First-principles data

As measured, CrSb2 (Pnnm) has a Debye temperature of 281 K (orthorhombic marcasite, single crystal, calorimetric, heat capacity). r2SCAN+rVV10 predicts that CrSb2 [Pnnm] has a longitudinal sound velocity of 4.36 km/s, a transverse speed of sound of 2.60 km/s and a Debye characteristic temperature of 299 K.